Calculated properties

EAM (force field) predicts that Fe4Ni3 [I4/mmm, no. 139] (remark: doubtful: it relaxed to a cell whose proportions differ from the given one's by over 8%) has a cell volume per atom of 10.7 Å3/atom.
SevenNet-0 (machine-learned potential) gives HfMo2CrN4 [P-6m2, no. 187] (P-6m2 order with 14% unlike pairs) a cell volume per atom of 10.3 Å3/atom.
HSE06 predicts that PtCd3 [I4/mmm] has a cell volume per atom of 18.6 Å3/atom.
r2SCAN+D3(BJ) gives C7H5F2NO [P21] (remark: without LO-TO splitting) a highest-frequency Γ mode without LO–TO splitting of 3324 cm^-1.
r²SCAN predicts that Ti3Co2PdSi3 [Amm2, no. 38] has a density of states N(E) averaged over approximately EF ± 0.2 eV of 0.715 states/eV per atom.
rVV10 gives C4H8N10O8 [P-1] (at 3 GPa) (remark: doubtful) a conduction-band effective mass of 4.08 m_0.
LDA gives SrCa4Mg [P4/mmm, no. 123] a cell volume per atom of 36.9 Å3/atom.
r²SCAN gives Hg3Mg5S7Se [P3m1, no. 156] a mh* (harmonic average over directions) of 0.464 m_0.
PBEsol predicts that Ta4IrZn3 [Pmmm, no. 47] (remark: without LO-TO splitting) has a highest-frequency Γ mode without LO–TO splitting of 228 cm^-1.
GAM predicts that Cd4Hg2SeSTe4 [C222] (+0.5% biaxial strain in the (001) plane) has a strain energy Es of 0.056 meV per atom and a half-trace of the in-plane stress tensor (compression negative) of 0.168 GPa.
Hartree-Fock gives HoLa2O4Cl [P4/mmm, no. 123] a largest atomic spin magnetic moment of 4.011 μ_B.
r²SCAN gives VCoSi [R-3m, no. 166] a cell volume per atom of 13.3 Å3/atom. Measurements on VCoSi (Pnma) find a volume of 12.23 Å³/atom (293 K, diffraction).
PBEsol predicts that Cu2GaAsSe4 [I-4, no. 82] has a cell volume per atom of 22.9 Å3/atom.
r²SCAN gives A15 V3Ge [Pm-3n, no. 223] (+1% uniaxial strain along [110]) a mass per unit volume of 7.032 g cm⁻³, a nearest-neighbor distance averaged over all atoms of 2.431 Å, a shortest Ge–neighbor distance in the first coordination shell of 2.645 Å, a longest Ge–X distance (X = first-shell neighbor) of 2.654 Å and a mean transverse strain ε_trans of -0.392 %.
HSE06 gives CaAg2PbSSe3 [P1, no. 1] (at 0.5 GPa) a density of states N(E) averaged over approximately EF ± 0.2 eV of 0.357 states/eV per atom.
EAM (force field) gives PdNi5 [P-62m, no. 189] a cell volume per atom of 11.7 Å3/atom.
PBEsol predicts that Rb2CaBr2I2 [I4/mmm, no. 139] has an elastic modulus C33 of 26.45 GPa, an elastic modulus C44 of 3.18 GPa, a ν (Hill average) of 0.309, a polycrystalline longitudinal sound velocity of 2.565 km/s, a transverse acoustic velocity vT in polycrystalline form of 1.348 km/s and a Debye characteristic temperature from elastic data of 130.3 K.
HSE12s+SOC gives Sc3O [P6_3/mcm, no. 193] a theoretical energy gap of 0.00 eV.
PET-OMat-S (machine-learned potential) predicts that Cu5Ni7 [P3m1, no. 156] (remark: without LO-TO splitting) has a highest-frequency Γ mode without LO–TO splitting of 286 cm^-1.
PBEsol gives NaScTe2 [P6_3/mmc, no. 194] a Debye characteristic temperature from elastic data of 204.8 K.
HSE06 gives Ca2OSe [P4/nmm, no. 129] a theoretical energy gap of 3.55 eV.
r²SCAN predicts that Y4CoCuS2 [Amm2, no. 38] (+1.5% biaxial strain in the (001) plane) has a density of states N(E) averaged over approximately EF ± 0.2 eV of 0.625 states/eV per atom, a strain energy Es of 4.621 meV per atom and a half-trace of the in-plane stress tensor (compression negative) of 2.369 GPa.
HSE06 predicts that MgC2 [P4_2/mnm, no. 136] (+1.5% biaxial strain in the (100) plane) has a cell volume per atom of 12.9 Å3/atom.
PBEsol predicts that Ir3Zn2 [R-3m, no. 166] (on the lattice of Ir3Cu2) has a density of states N(E) averaged over approximately EF ± 0.2 eV of 0.608 states/eV per atom.
HSE12s gives Mg2SbPO6 [Cmcm, no. 63] a theoretical energy gap of 4.66 eV.
CHGNet 0.3.0 (machine-learned potential) predicts that vacancy-ordered double perovskite Cs2TeCl6 has a bulk elastic modulus of 7 GPa.
HSE06+D3(BJ) predicts that C10H6O6 [C2/c] (at 3 GPa) has a minimum optical phonon frequency ω_min at the Γ point (imaginary modes negative) of 71.84 cm^-1.
MACE-MPA-0+D3(BJ) (machine-learned potential) gives BeCuGaS3 [Cc, no. 9] a minimum optical phonon frequency ω_min at the Γ point (imaginary modes negative) of 74.06 cm^-1.
PBE+U gives Ba5Cr2V3O14 [P1] an a-axis length of 5.831 Å, a b of 5.847 Å and a lattice parameter c of 12.14 Å.
PBEsol gives AuZnGa2 [Cmcm, no. 63] (remark: without LO-TO splitting) a highest-frequency Γ mode without LO–TO splitting of 224 cm^-1.
PBEsol+DMFT predicts that VMnFeGa [P4_222, no. 93] has a maximum long-time d-shell magnetic moment in the paramagnetic phase of 0.868 μ_B, a max. d-shell μ_inst of 2.104 μ_B and a quasiparticle mass renormalisation of 1.720.
r²SCAN predicts that YbNiIn2 [Cmcm, no. 63] (-2% uniaxial strain along [010]) has a longest In–X distance (X = first-shell neighbor) of 3.375 Å and a mean transverse strain ε_trans of 0.544 %.